First-principles data

According to HSE06+D3, rock-salt neodymium nitride (remark: 4f levels left out) has a computed electronic band gap of 0.50 eV.
When PrAs (Fm-3m) is measured, the formation enthalpy is -73.4 kcal/mol, or -1.59 eV/atom (NaCl structure). At the PBE level, B1 praseodymium arsenide shows a formation energy from the elements of -1.50 eV/atom.
At the r2SCAN+rVV10 level, BaCuFSe (P4/nmm) shows an E_coh of 4.76 eV/atom.
Experimentally, Br5CsPb2 (I4/mcm) has a bulk modulus of 11.5 GPa (tetragonal layered, high-pressure diffraction). According to PBE0, Reuss's bound, as under hydrostatic pressure, tetragonal Br5CsPb2 has a bulk modulus of 10 GPa.
Experimentally, Hg3Te4Tl2 (C2/c) has an optical gap of 0.9 eV (at an unstated temperature). According to LDA, Hg3Te4Tl2 (C2/c) has a computed min. direct gap of 0.36 eV.
In experiments on LiI (Fm-3m), the bulk modulus is 16.84 GPa (NaCl structure, Murnaghan fit to 45 kbar, piston displacement compression). At the PBE0 level, lithium iodide (Fm-3m) shows a bulk modulus of 20 GPa.
At the BLYP level, ReO3-type scandium fluoride shows a static dielectric constant ε_0 of 8.4.
Measurements on Na3Si17 (Fd-3m) find a Debye temperature of 575 K (type-II clathrate, calorimetric, heat capacity). According to rev-vdW-DF2, Na3Si17 (Fd-3m) has a longitudinal sound velocity of 7.74 km s⁻¹, a transverse sound speed c_T of 4.45 km s⁻¹ and a characteristic Debye temperature Θ of 541 K.